Calculated properties

Q: What does r2SCAN+rVV10 give for InGa4Al3Sb8 in R3m?
A: The calculated largest gap near E_F is 0.427 eV and the calculated electronic gap between occupied and empty levels is 0.427 eV.

Task: estimate the HSE06 result for a N-for-S substitution (NS) in β-HgS (1 in 16).
Answer: calculated largest gap near E_F 0.254 eV and calculated electronic gap between occupied and empty levels 0.000 eV
Experimentally, HgS (F-43m) has an optical gap of 0.54 eV (film, absorption edge from transmission and reflection).